{"compound": "CoTa2O6", "space_group": "P42/mnm", "system": "no spin", "method": "r2SCAN", "theoretical E_gap [eV]": 0.00, "measured": "CoTa2O6 (P42/mnm): optical gap 3.22 eV (taking the gap as direct, at an unstated temperature, by diffuse reflectance, on a powder)"}
{"compound": "ordered W₀.₅Mo₀.₅SSe", "system": "atomically thin sheet", "method": "optB86b-vdW", "ionization energy [eV]": 5.65}
{"compound": "CGa₂O", "space_group": "P3m1, trigonal", "method": "LDA", "remark": "doubtful: it includes the strain energy of another functional's geometry", "formation enthalpy [eV/atom]": -0.51}
{"compound": "MgZn2O3", "space_group": "C2/m", "system": "+0.75% biaxial strain in the (001) plane", "method": "PBEsol", "maximum first-shell O–neighbour separation r_max [Å]": 2.154, "relative change in the (001) interplanar spacing [%]": -0.529}
{"compound": "AlCr₂NbSe₆", "space_group": "R3, rhombohedral", "system": "+0.75% equibiaxial strain in (0001)", "method": "revPBE", "DOS near E_F (about ±0.2 eV) [states/eV per atom]": 0.284, "electron spin polarization in an energy window around E_F [%]": -77.85, "largest local magnetic moment (spin contribution) [μB]": 2.563}
{"compound": "FeMnNi₃Pd₃", "space_group": "Pmmm, orthorhombic", "method": "r2SCAN", "maximum first-shell Mn–neighbour separation r_max [Å]": 2.750}
{"compound": "InAlO3", "space_group": "Pm-3m", "method": "r2SCAN", "mean atomic volume [Å³/atom]": 9.9}
{"compound": "RuCo3Si4", "space_group": "R3", "method": "LDA", "DOS near E_F (about ±0.2 eV) [states/eV per atom]": 0.759, "largest local magnetic moment (spin contribution) [μB]": 0.001}